Simulation summary

PW91 predicts that GePbSiSn (No. 25) ((001) in-plane biaxial strain of -3%) has a calculated energy gap of 0.00 eV.
HSE06@PBE gives H2Mg4O5 (No. 164) (uniaxially strained by +1% along [1-100]) a calculated energy gap of 6.09 eV.
LDA predicts that 2H-tungsten diselenide ((0001) in-plane biaxial strain of -3.6%) has a calculated energy gap of 0.79 eV. Experiment gives unstrained WSe2 (2H, P63/mmc) a band gap of 1.2 eV.
GGA-PBEsol gives TiN (P63/mmc) (+2% uniaxial strain along [11-20], other dimensions held) a calculated energy gap of 0.00 eV. Experimentally, unstrained TiN (rock-salt (B1), Fm-3m) has a band gap of 0 eV (a metal, no gap).
LDA predicts that C15 Laves phase BaPd2 (No. 227) has a calculated energy gap of 0.00 eV.
PW91 gives a sheet of SSeZr a calculated energy gap of 0.74 eV.
RPBE gives rhombohedral potassium niobate (No. 160) (uniaxially strained by +1% along [11-20]) a calculated energy gap of 2.34 eV.
r²SCAN predicts that Co2Ge4NiZr (No. 6) has a calculated energy gap of 0.00 eV.
LDA predicts that CoH3Pb (No. 63) ((010) in-plane biaxial strain of +1.2%) has a calculated energy gap of 0.00 eV.
HSE gives KLaTi2O6 (P4/mmm) a calculated energy gap of 3.41 eV.
PBE0@PBE gives HfSSe (No. 156) a calculated energy gap of 2.04 eV.
HSE predicts that FHK2 (No. 123) has a calculated energy gap of 5.22 eV.
HSE predicts that AlLaO6SnTi (No. 216) (-3.6% axial strain along [001] at fixed cross-section) has a calculated energy gap of 2.65 eV.
PBE0@PBE predicts that gamma-silicon nitride has a calculated energy gap of 5.36 eV. In the lab, it shows a band gap of 5.05 eV (γ, spinel).
PBE0@PBE gives LiF2H (R-3m) (+2% biaxial strain in the (0001) plane) a calculated energy gap of 10.91 eV.
LDA gives InNaS2 (No. 166) ((0001) in-plane biaxial strain of +2.4%) a calculated energy gap of 1.76 eV. Experiment gives unstrained InNaS2 (R-3m) a band gap of 2.3 eV.